[PBE] TiMn2 Laves phase: net magnetic moment μ = 0.00 Bohr magnetons per atom
[revPBE] C15 ZrFe2 in Fd-3m: net magnetic moment μ = 1.05 Bohr magnetons per atom [measured: net moment 1.15 μB/atom (at 4.2 K, from the saturation magnetisation, on a single crystal)]
[r2SCANh] ilmenite-type manganese metatitanate (remark: in its own antiferromagnetic order): net magnetic moment μ = 0.00 Bohr magnetons per atom
[revTPSS] B2 ZrCo in Pm-3m: net magnetic moment μ = 0.48 Bohr magnetons per atom
[OFR2] Fe2MnGa in Fm-3m (remark: in its own antiferromagnetic order): net magnetic moment μ = 0.00 Bohr magnetons per atom
[BEEF-vdW] full-Heusler Mn2VAl: net magnetic moment μ = 0.50 Bohr magnetons per atom [measured: net moment 0.485 μB/atom (at 5 K, by magnetisation measurements)]
[revPBE] Heusler Ni2HfGa: net magnetic moment μ = 0.00 Bohr magnetons per atom
[r2SCAN0] Rb2CuCl4 (rubidium tetrachlorocuprate(II)) in Cmce: net magnetic moment μ = 0.14 Bohr magnetons per atom
[revPBE+D3] kamiokite (Fe2Mo3O8) (remark: D3 may have made this false): net magnetic moment μ = 0.62 Bohr magnetons per atom
[r2SCAN] hercynite (ferrous aluminate) (remark: in its own antiferromagnetic order): net magnetic moment μ = 0.00 Bohr magnetons per atom
[r2SCAN+rVV10] ZnMn2O4 in I41/amd (remark: in its own antiferromagnetic order): net magnetic moment μ = 0.00 Bohr magnetons per atom
[vdW-DF-cx] beta-dimolybdenum nitride: net magnetic moment μ = 0.00 Bohr magnetons per atom